DFT results

Calculations on In<sub>6</sub>TeSe<sub>2</sub>S<sub>3</sub> (space group P3m1) with r2SCAN+D4 yield a calculated lowest direct bandgap of 0.383 eV.
With BEEF-vdW, we obtain for CuIn<sub>6</sub>Sb<sub>2</sub> (space group P-62m) (P-62m order with 50% unlike pairs) a density of electronic states g(E) within roughly 0.4 eV on either side of the Fermi level of 0.447 states/eV per atom.
Calculations on carbon dioxide (space group R-3m) (at 1.5 GPa) with r2SCAN+D3(BJ) yield an onset of the high-absorption region (α ≥ 10/μm) of 8.373 eV, a reflectance at 589 nm of 5.365 %, a real part of the complex refractive index at 589 nm of 1.603, an imaginary part of the refractive index at 589 nm of 0.000, a real part of the complex refractive index at 193 nm of 1.849 and an imaginary part of the refractive index at 193 nm of 0.000. Experiment gives CO2 (solid, Pa-3) at ambient pressure a refractive index of 1.41 (at 589 nm).
Calculations on BaNbAs<sub>2</sub> (space group R-3m) with optB88-vdW (remark: doubtful: it includes the strain energy of another functional's geometry) yield a formation energy of -0.7 eV atom⁻¹.
Calculations on HfFe4Zr (space group F-43m) (+2% uniaxial strain along [001]) with DFT-PBEsol yield a strain-induced change in total energy of 2.735 meV per atom and a tension-positive uniaxial stress of 3.307 GPa.
Calculations on Bi2Ge2O7 (space group C2/m) with DFT-PBEsol yield an onset of the high-absorption region (α ≥ 10/μm) of 3.457 eV, a reflectance at 589 nm of 16.66 %, a real part of the complex refractive index at 589 nm of 2.380, an imaginary part of the refractive index at 589 nm of 0.004, a real part of the complex refractive index at 193 nm of 1.804 and an imaginary part of the refractive index at 193 nm of 1.308.
Calculations on In3BP4 (space group Amm2) with SCAN+rVV10 yield a formation energy of -0.1 eV atom⁻¹.
Calculations on Ba2ZnWO6 (space group Fm-3m) with MACE-MPA-0 (machine-learned potential) (remark: without LO-TO splitting) yield a highest Γ-point phonon frequency of 776 cm-1. Measurements on it find a highest zone-centre phonon of 822 cm⁻¹ (powder, Raman).